DFT results

Ga3Ce3Ge2O10S3 (P-62c, No. 190) was studied in revPBE+D3, where its m_spin(Ce) equals 0.93 μ_B.
Within LDA, cadmium thiogallate (Ga2CdS4) is found to have a lattice parameter a of 5.433 Å and a c lattice constant of 10.109 Å. In the lab, it shows a = 5.577, c = 10.08 Å (thiogallate).
Ag5IO6 (R-3c, No. 167) (at the r²SCAN equilibrium geometry) was studied in r²SCAN0, where its calculated bandgap equals 2.09 eV. In the lab, it shows a band gap of 1.4 eV (optical).
Within revPBE+D3, SnTiRh2 (I4/mmm, No. 139) is found to have a lattice parameter a of 4.069 Å and a c lattice constant of 7.279 Å.
NbBr5 (P-1, No. 2) (geometry optimized at the r²SCAN+rVV10 level) was studied in G0W0@r²SCAN, where its calculated minimum direct band gap equals 3.08 eV.
Within r²SCAN+U, FeSb2O4 (P42/mbc) is found to have a m_spin(Fe) of 3.47 μ_B. Measurements on it find an ordered moment of 3.8 μB (for Fe, 4.2 K, neutron powder diffraction).
tetragonal AuCsI3 perovskite was studied in HSE06+D3, where its formation energy equals -0.77 eV atom⁻¹.
Within PBE0, Ba2ZnWO6 (Fm-3m) (on the r2SCAN structure) is found to have a calculated minimum direct band gap of 5.33 eV.
Within r2SCAN, Ru3Sn7 (Im-3m) is found to have a formation energy of -0.17 eV atom⁻¹.
cubic Laves phase Cr2Zr was studied in vdW-DF-cx, where its m_spin(Cr) equals 0.00 μ_B.
Within PBE0, Au3Hf (Pmmn, No. 59) is found to have a formation energy of -0.49 eV atom⁻¹.
Within SCAN, SrB4O7 (Pmn2_1, No. 31) is found to have a lattice parameter a of 10.679 Å, a lattice parameter b of 4.416 Å and a c lattice constant of 4.227 Å. When it is measured, a = 10.711, b = 4.427, c = 4.235 Å (diffraction, on the paper's own axes).